First-principles data

marcasite-type RuTe2 in Pnnm | r2SCAN+rVV10 | average volume per atom 22.9 Å³/atom; vs experiment: volume = 22.66 Å³/atom (diffraction)
Na2V3O7 in P-3 | r2SCAN+U | average volume per atom 13.5 Å³/atom; vs experiment: Na2V3O7 (P31c): volume = 13.60 Å³/atom (diffraction)
Rb7Pb7O9(BO3) in R3 | r2SCAN | average volume per atom 23.9 Å³/atom
V3Mo3C5 in Cm | r2SCAN | average volume per atom 10.5 Å³/atom
Cr5O12 in P2_1/c | r2SCAN+U | average volume per atom 14.0 Å³/atom
SrSnSb2 in I-42d | r2SCAN+rVV10 | average volume per atom 36.4 Å³/atom
Ga2Te5 in P4/nnc | r2SCAN+rVV10 | average volume per atom 31.8 Å³/atom
Ge2SeS in Pmn21 | r2SCAN+D4 | average volume per atom 22.6 Å³/atom
Ba2HgGe in Fm-3m | r2SCAN+rVV10 | average volume per atom 33.5 Å³/atom
Ag3TaS4 in Pmn2_1 | r2SCAN+rVV10 | average volume per atom 22.9 Å³/atom
Te8S in C2 | r2SCAN+rVV10 | average volume per atom 33.0 Å³/atom
Cs3AlSb2 in P21/c | r2SCAN+rVV10 | average volume per atom 44.8 Å³/atom
Y3Al3V2O12 in Ia-3d | r2SCAN | average volume per atom 11.3 Å³/atom
YRuSi3 in I4mm | r2SCAN | average volume per atom 16.9 Å³/atom
Si13As9 in P2/m | r2SCAN | average volume per atom 26.0 Å³/atom
La3CoO in Pnma | r2SCAN | average volume per atom 23.0 Å³/atom
FeNiB2 in Pmc2_1 | r2SCAN | average volume per atom 8.0 Å³/atom
TlSbSe2 in C2/c | r2SCAN+rVV10 | average volume per atom 29.8 Å³/atom; vs experiment: TlSbSe2 (Cmmm): volume = 28.21 Å³/atom (diffraction)
Sn4As3Te in R-3m | rev-vdW-DF2 | average volume per atom 25.9 Å³/atom
BaCaHg4 in P6/mmm | r2SCAN | average volume per atom 28.9 Å³/atom
ε-GaSe | vdW-DF3-opt2 | average volume per atom 24.8 Å³/atom; vs experiment: volume = 24.14 Å³/atom (diffraction)
InPa3N6 in Ia-3 | r2SCANh | average volume per atom 15.4 Å³/atom
CaMg4HgSi in P4/mmm | r2SCAN | average volume per atom 22.2 Å³/atom
Ru3Sn4Sb3 in Im-3m | r2SCAN+rVV10 | average volume per atom 20.5 Å³/atom
Na3VMn6Ga2As8 in P-3m1 | r2SCAN | average volume per atom 20.5 Å³/atom
AgGa2AsS2 in P-4m2 | r2SCAN | average volume per atom 22.0 Å³/atom
AlBO3 in C2/c | r2SCAN | average volume per atom 7.5 Å³/atom; vs experiment: AlBO3 (R-3c): volume = 7.91 Å³/atom (diffraction)
Li4MoO5 in C2/c | r2SCAN+U | average volume per atom 10.1 Å³/atom; vs experiment: Li4MoO5 (P-1): volume = 8.91 Å³/atom (diffraction)
LaPtSb in F-43m | r2SCANh | average volume per atom 26.5 Å³/atom
ordered K1.5Na0.5MgGeO4 in Pca2_1 | r2SCAN+rVV10 | average volume per atom 14.5 Å³/atom
SbS2 in C2/m | r2SCAN+rVV10 | average volume per atom 23.9 Å³/atom
ordered Cs2SnBr1.5Cl4.5 in Cmm2 | r2SCAN | average volume per atom 33.3 Å³/atom